Calculated properties

With DFT-HSE06, we obtain for tetragonal CrSeI (P4₂/mmc) a computed bandgap energy of 0.54 eV. Calculations on tetragonal digallium pentatelluride (I4/m) with DFT-HSE06 yield a computed bandgap energy of 1.52 eV. Measurements on Ga2Te5 (I4/m) find a smallest direct gap of 1.36 eV (film, optical absorption corrected for scattering). With r2SCAN+rVV10, we obtain for trigonal HfBBr (P3̄m1) a computed bandgap energy of 0.00 eV. Calculations on AcH2 (Fm-3m) with DFT-r2SCAN yield a computed bandgap energy of 0.00 eV. Calculations on monoclinic Zr₂SnO₅ (P2₁/c) with DFT-r2SCAN yield a computed bandgap energy of 1.48 eV. Calculations on tetragonal CsNa₂PS₄ (I4̄2m) with DFT-r2SCAN yield a computed bandgap energy of 3.07 eV. Calculations on rhombohedral Na₆As₂S₇ (R3) with GW (G0W0 from r2SCAN) yield a computed bandgap energy of 3.72 eV. With DFT-r2SCAN, we obtain for orthorhombic Pd₂HgPb₂Bi (Fmm2) a computed bandgap energy of 0.00 eV.